With r2SCAN meta-GGA, we obtain for the hexagonal Zn2Ni(11-20) surface (P-62m, no. 189) (spin polarisation off) a surface energy γ of 1.31 J/m^2. Calculations on the tetragonal WEr4N4(001) surface (P4/nmm, no. 129) with r2SCAN meta-GGA yield a workfunction of 2.63 eV. With r2SCAN meta-GGA, we obtain for hexagonal Ag3NaGe2O6 (P6322, no. 182) a modulus of elasticity in shear of 49 GPa and a Young's modulus of 132 GPa. With r2SCAN meta-GGA, we obtain for the monoclinic Ga3AgMg6(10-2) surface (P21/m, no. 11) a workfunction of 3.99 eV. Calculations on the trigonal Sn2PbI6(2-1-12) surface (P-31m, no. 162) with r2SCAN meta-GGA yield a surface energy γ of 0.09 J/m^2. Calculations on the tetragonal TiSrBaO4(001) surface (P4/nmm, no. 129) with r2SCAN meta-GGA yield a VBM depth below vacuum of 3.39 eV. Calculations on monoclinic W5Ta2 (C2/m, no. 12) with r2SCAN meta-GGA yield a modulus of elasticity in shear of 121 GPa and a Young's modulus of 317 GPa. With r2SCAN meta-GGA, we obtain for antiperovskite Ni3CoN a volume of 10.2 Å³/atom. Calculations on the (0001) surface of CaCuP (P63/mmc) with r2SCAN+rVV10 yield a workfunction of 2.22 eV. Calculations on the tetragonal Pd2MgLi2(001) surface (I4/mmm, no. 139) with RPBE (remark: on (001), next to Pd) yield a dissociative chemisorption energy of H2 with fragments on neighbouring sites at the RPBE level of -0.57 eV. Calculations on orthorhombic MgCaB4 (Cmmm, no. 65) with r2SCAN meta-GGA yield a volume of 11.0 Å³/atom. With HSE06 hybrid DFT, we obtain for CsCu2NbS4 (P2221) a calculated bandgap of 2.84 eV. With HSE06 hybrid DFT, we obtain for orthorhombic WY2O6 (P212121, no. 19) a volume of 12.9 Å³/atom. In the lab, it shows a volume of 12.98 Å³/atom (diffraction). Calculations on cubic ordered GaAs0.75P0.25 (P-43m, no. 215) with r2SCAN+rVV10 yield a formation energy of -0.45 eV per atom. With r2SCAN+rVV10, we obtain for monoclinic AgLa2CsSe4 (C2/m, no. 12) a modulus of elasticity in shear of 21 GPa and a Young's modulus of 53 GPa. With r2SCAN with independent particles and HSE06's gap, at 589 nm, we obtain for MgBe2(PO4)2 (C2/c) (gap: HSE06, wavelength: 589, thickness: 500) a refractive index at 589 nm (for photon energies below the direct gap) of 1.57 and a refractive-index anisotropy Δn at 589 nm (when below the direct energy gap) of 0.017.